r2SCAN+rVV10 predicts that the (331) face of half-Heusler YbAuBi has a surface energy of 0.97 J/m².
Measurements on SrO2 (I4/mmm) find a volume of 13.76 Å³/atom (diffraction) and a formation enthalpy of -641.42 kJ/mol (298 K). DFT-PBEsol predicts that tetragonal strontium peroxide (I4/mmm, no. 139) (compare: structure) has a PBEsol equilibrium volume of 13.61 Å³/atom and a PBEsol formation energy of -1.974 eV/atom.